First-principles data

fcc Ru / DFT (PBE) / N(E) within ~0.2 eV of E_F: 1.057 states/eV per atom / average electron speed at the Fermi level: 6.936 10⁵ m/s / arithmetic mean of the Voigt and Reuss shear moduli: 189.5 GPa / Young's modulus (Voigt–Reuss–Hill average): 472.8 GPa / single-crystal elastic constant C11: 479.8 GPa / single-crystal elastic constant C12: 228.1 GPa; vs expt.: Ru (P63/mmc): shear modulus 175 GPa (298 K), Young's modulus 475.8 GPa (single crystal, Hill average of measured single-crystal constants)
Be₃ZnO₃Se (#6), uniaxial strain ε = -1.5% along [100] / SevenNet-0+D3(BJ) (machine-learned potential) / strain energy: 0.764 meV per atom / stress along the uniaxial loading direction (positive for tension): -1.505 GPa
Hf₂Nb₃N₅ (#166) / r2SCAN meta-GGA (remark: doubtful) / N(E) within ~0.2 eV of E_F: 0.428 states/eV per atom
La₂YLuO₆ (#6) / SevenNet-0 (machine-learned potential) / bulk modulus B: 82 GPa
GaAlN2 (P3m1) / DFT (PBE) / average electron effective mass: 0.24 m0
In₂GaPAs₂ (#8), -1% (001) biaxial strain / HSE06+D4 / calculated E_g (direct): 1.031 eV
NaFeAsO₄ (#62) / DFT-LDA (remark: not the ground state) / calculated electronic band gap: 0.0 eV
ordered Ga₀.₅Sc₀.₅N (#156) / HSE06 hybrid DFT / calculated E_g (direct): 3.431 eV
InAlN2 (P3m1) / DFT (PBEsol) / crystallographic density D_x: 5.458 g/cm3 / average distance from each atom to its closest neighbor: 1.954 Å / lattice parameter a: 3.307 Å / lattice parameter c: 5.454 Å / mean distance between the Al site and its first-shell neighbors: 1.868 Å
Ga8P7Sb (Cm), +1.5% uniaxial strain along [010] / DFT (PBE) / lattice parameter a: 26.82 Å / lattice parameter b: 4.002 Å / lattice parameter c: 6.798 Å / crystallographic density D_x: 4.217 g/cm3 / average distance from each atom to its closest neighbor: 2.400 Å / minimum distance from P to its nearest neighbors: 2.339 Å
TiTa (#65), +2% (001) biaxial strain / SevenNet-0 (machine-learned potential) / average volume per atom: 18 A^3/atom
ZnGeN2 (P-6m2) / PBE+D3(BJ) / crystallographic density D_x: 5.331 g/cm3 / average distance from each atom to its closest neighbor: 1.882 Å / lattice parameter a: 3.259 Å / lattice parameter c: 5.622 Å / ⟨d⟩ from the Ge site to its 3 NNs: 1.882 Å
ordered AgGa₀.₅Al₀.₅S₂ (#82) / DFT (PBE) / average volume per atom: 22 A^3/atom
SnGe5N8 (Pm), +3.6% shear strain between [001] and [010] / PET-OMAD-S (machine-learned potential) / strain energy: 2.843 meV per atom / shear stress: 2.039 GPa
CoNbO₄ (#65), at 15 GPa / DFT (PBE) / N(E) within ~0.2 eV of E_F: 0.317 states/eV per atom
KPdIn (#216), at 3 GPa / PBE+rVV10L / N(E) within ~0.2 eV of E_F: 0.512 states/eV per atom
TiTaW₂Co₁₂ (#38), +0.75% (001) biaxial strain / DFT (PBEsol) / N(E) within ~0.4 eV of E_F: 0.986 states/eV per atom / strain energy: 2.201 meV per atom / average in-plane stress (tensile positive): 4.253 GPa
YRh₅ (#191) / SevenNet-0 (machine-learned potential) / average volume per atom: 17 A^3/atom; vs expt.: volume 16.38 Å³/atom (diffraction)
ordered MgGe₀.₅Si₀.₅N₂ (#4) / PBE0@PBE / calculated electronic band gap: 5.5 eV
EuH₂ (#62), -0.75% (001) biaxial strain / SCAN / maximum atom-resolved spin moment: 6.615 μB
Ga₂AlBAs₄ (#160) / DFT-LDA / enthalpy of formation: -0.1 eV/atom
ordered Ba₀.₅Sr₀.₅HfO₃ (#123) / PET-MAD-S 1.6 (machine-learned potential) / bulk modulus B: 164 GPa
Al₃B₅As₈ (#8), +1% (010) biaxial strain / DFT-LDA / average volume per atom: 17 A^3/atom
HfTiO4 (Cm), +2% uniaxial strain along [010] / HSE06 hybrid DFT / calculated E_g (direct): 4.749 eV
W₂MoSi₆ (#21), uniaxial strain ε = -1% along [001] / DFT (PBEsol) / min. optical phonon freq. at Γ (imag. as negative): 157.3 cm-1
TaTe₂, free-standing 2D crystal, biaxially strained in plane by +3% / DFT-LDA / min. optical phonon freq. at Γ (imag. as negative): 94.91 cm-1
ordered LiTa₀.₅Nb₀.₅O₃ (#146) / r2SCAN meta-GGA / calculated electronic band gap: 3.9 eV
ordered Ge₀.₃Si₀.₇ (#44) / GLLB-SC / calculated E_g (direct): 1.127 eV
Li2PdCd (Fm-3m), on the lattice of Li2PdAg / DFT-LDA / average distance from each atom to its closest neighbor: 2.562 Å / ⟨d⟩ from the Cd site to its 8 NNs: 2.562 Å
HfGeO₄ (#65) / DFT (PBEsol) / aggregate shear-wave velocity V_S: 3.808 km/s / Debye temperature (elastic): 569.6 K
PbS, free-standing 2D crystal / DFT (PBE) / calculated E_g (direct): 1.665 eV
Al3As2Sb (P3m1), -4.5% biaxial strain in the (11-20) plane / DFT (PBE) / min. optical phonon freq. at Γ (imag. as negative): 43.54 cm-1